DFT results

crystal & space group & case & measured & method & atomic volume [Å^3/atom] \\
\hline
ordered Mo$_{2}$Si$_{0.5}$Ge$_{0.5}$ & I422, tetragonal & - & - & HISS & 14.5 \\
Ta$_{2}$NbSi & Ama2, orthorhombic & +1% biaxial strain in the (010) plane & - & DFT (r2SCAN) & 16.7 \\
TiMoNbIr & F$\bar{4}$3m, cubic & - & - & r²SCAN+SOC & 15.7 \\
Ti2Ni & I4/mmm & - & Ti2Ni (Fd-3m): volume = 15.11 Å³/atom (diffraction) & EAM (force field) & 15.4 \\